Sr<sub>5</sub>Si<sub>2</sub>N<sub>6</sub> (C2/c, #15); DFT-r2SCAN; volume per atom 16.6 Å3/atom
Fe<sub>7</sub>Ir (Im-3m, #229); DFT-r2SCAN; volume per atom 12.2 Å3/atom
Sn<sub>2</sub>As<sub>2</sub>Te<sub>5</sub> (Cm, #8); r2SCAN+rVV10; volume per atom 29.6 Å3/atom
Au<sub>3</sub>HfTe<sub>4</sub> (P-43m, #215); DFT-r2SCAN; volume per atom 30.3 Å3/atom
Sr<sub>2</sub>Cu<sub>2</sub>NpS<sub>5</sub> (C2/m, #12); DFT-r2SCAN; volume per atom 21.7 Å3/atom
Zr<sub>5</sub>Si<sub>3</sub> (I4/mcm, #140); DFT-r2SCAN; volume per atom 19.0 Å3/atom; vs experimental value: Zr5Si3 (P63/mcm): volume = 18.71 Å³/atom (diffraction)
BaTeS<sub>3</sub> (Pnma, #62); r2SCAN+rVV10; volume per atom 28.2 Å3/atom
rhombohedral In<sub>2</sub>O<sub>3</sub>; DFT-r2SCAN; volume per atom 12.8 Å3/atom; vs experimental value: volume = 12.61 Å³/atom (diffraction)
cubic CaHfF<sub>6</sub>; DFT-r2SCAN; volume per atom 19.2 Å3/atom
Ni<sub>4</sub>InSb (Cmcm, #63); DFT-r2SCAN; volume per atom 14.0 Å3/atom
Na<sub>2</sub>N<sub>2</sub>F (R-3m, #166); DFT-r2SCAN; volume per atom 12.7 Å3/atom
Pt<sub>5</sub>ZnGe (P4/mmm, #123); DFT-r2SCAN; volume per atom 15.6 Å3/atom
SrLu<sub>2</sub>O<sub>4</sub> (Pnma, #62); DFT-r2SCAN; volume per atom 13.9 Å3/atom
ScSbS<sub>3</sub> (P2<sub>1</sub>/m, #11); DFT-HSE06; volume per atom 25.2 Å3/atom
In<sub>6</sub>TeO<sub>12</sub> (R-3, #148); DFT-r2SCAN; volume per atom 12.3 Å3/atom
CaZr(AsO<sub>4</sub>)<sub>2</sub> (I-4m2, #119); DFT-r2SCAN; volume per atom 12.4 Å3/atom